Calculated properties

compound, space group, system, measured, functional, remark, result
FeCuBr2I2, P1, -, -, LDA, doubtful: it includes the strain energy of another functional's geometry, formation energy -0.51 eV/atom
ordered Ba0.5Sr0.5Se0.75Te0.25, I4/mmm, -, -, HSE06, -, electron effective mass 0.39 m_e
Ti3SeTe5, P3m1, on the lattice of Zr3SeTe5, -, LDA, -, density of states within about 0.2 eV of the Fermi level 0.597 states/eV per atom
BiTiBaNaO6, F-43m, -0.5% biaxial strain in the (001) plane, -, PBEsol, doubtful: two programs disagree under PBEsol, calculated smallest direct gap 0.987 eV
Ti5Co6Ni intermetallic, Immm, -, -, OFR2, -, density of states within about 0.4 eV of the Fermi level 0.787 states/eV per atom
AgVF6, R-3, -, -, r²SCAN, doubtful, electron effective mass 3.26 m_e
KO2I, C2/c, -, -, AM05, -, electron effective mass 0.96 m_e
MoAs2 (molybdenum arsenide), C2/m, +1% biaxial strain in the (010) plane, unstrained MoAs2 (C2): volume = 16.77 Å³/atom (diffraction), PET-MAD-S 1.6 (machine-learned potential), -, volume 17.4 Å³/atom
ordered FrZn0.5Cd0.5As, P-6m2, +1.5% biaxial strain in the (0001) plane, -, PET-MAD-S 1.6 (machine-learned potential), -, "energy relative to the unstrained cell 4.088 meV/atom; mean in-plane stress, positive in tension 1.221 GPa"
Na2CrO4, R-3, +0.5% biaxial strain in the (0001) plane, -, r²SCAN, without LO-TO splitting, highest zone-center phonon 971 cm-1
cubic TaC, -, +1.6% uniaxial strain along [110], -, r²SCAN+rVV10, -, "density of states within about 0.2 eV of the Fermi level 0.298 states/eV per atom; mean Fermi velocity 10.03 10⁵ m/s; energy relative to the unstrained cell 4.655 meV/atom; uniaxial stress, positive in tension 8.472 GPa"
Ti4MnPd3 intermetallic, P4/mmm, -, -, AM05, -, volume 14.5 Å³/atom
Au3TeSe3Br, R3m, -, -, PET-OMat-S (machine-learned potential), -, volume 30.4 Å³/atom
InGaAl5As7, R3m, -, -, HSE06, -, calculated band gap 1.54 eV
HfLaSbO6, P312, "+1% biaxial strain in the (11-20) plane, other dimensions held", -, PBEsol, -, "median energy of the optical transitions 8.297 eV; energy relative to the unstrained cell 2.256 meV/atom; mean in-plane stress, positive in tension 2.868 GPa"
Ta4Pd intermetallic, Fmmm, -, -, PBEsol, -, density of states within about 0.2 eV of the Fermi level 1.069 states/eV per atom
Fe13Ni, Amm2, -1.5% biaxial strain in the (100) plane, -, PET-OMat-S (machine-learned potential), -, volume 10.1 Å³/atom
Mg2In4AlZnSn4, I222, -1% biaxial strain in the (010) plane, -, PBEsol, doubtful, energy relative to the unstrained cell 1.307 meV/atom
body-centered cubic Rh, -, -, -, r²SCAN-L, -, mean Fermi velocity 3.741 10⁵ m/s; spin polarisation near the Fermi level -38.22 %
Ag3HfF7 (silver hafnium fluoride), R3m, -, -, PET-MAD-S 1.6 (machine-learned potential), -, lowest optical phonon at the zone centre (negative if imaginary) 52.84 cm⁻¹
Co2AlSi2 (cobalt aluminum silicide), P-3m1, -3% biaxial strain in the (0001) plane, -, HSE06, -, density of states within about 0.2 eV of the Fermi level 0.188 states/eV per atom
Pt3Al5 intermetallic, Cmmm, -, -, HISS, -, density of states within about 0.2 eV of the Fermi level 0.197 states/eV per atom
PbSnCd2P3As, P1, -, -, rMS-RPBEl, doubtful: it includes the strain energy of another functional's geometry, formation energy 0.01 eV/atom
PbIn2O4 (lead indium oxide), Fd-3m, on the lattice of CaIn2O4, -, HSE06, -, Poisson's ratio (Hill average) 0.440; longitudinal speed of sound in a polycrystal 4.930 km/s; transverse speed of sound in a polycrystal 1.610 km/s; elastic Debye temperature 224.8 K
Zn3N2, I4/mmm, -, -, MACE-MPA-0 (machine-learned potential), -, bulk modulus 134 GPa
TiCuAg3Al, Amm2, -, -, PBEsol, -, density of states within about 0.2 eV of the Fermi level 0.362 states/eV per atom
ordered Ga0.125Al0.875P0.25As0.75, Pm, -2% biaxial strain in the (100) plane, -, HSE06, -, volume 21.7 Å³/atom
Ni3Co3Ga2, Pmmm, +2.4% biaxial strain in the (001) plane, -, HSE06, doubtful: the cell isn't fully relaxed, magnetic moment 0.87 μB/atom
Al5InNAs5, P3m1, -, -, SevenNet-0 (machine-learned potential), without LO-TO splitting, highest zone-center phonon 508 cm-1
2H-InAgO2, P63/mmc, -, "InAgO2 (3-layer polytype, R-3m): band gap = 2.05 eV (powder, diffuse reflectance)", mBJ, -, calculated band gap 1.35 eV
Ba4Co intermetallic, Fdd2, -, -, PBEsol+DMFT, -, largest lasting moment of a d shell in the paramagnet 0.215 μB; largest instantaneous moment of a d shell 1.225 μB; mass enhancement of the quasiparticles 1.139
Ga5Al2Sb7 (gallium aluminum antimonide), I-4m2, +1.2% uniaxial strain along [001], -, r²SCAN, -, volume 29.2 Å³/atom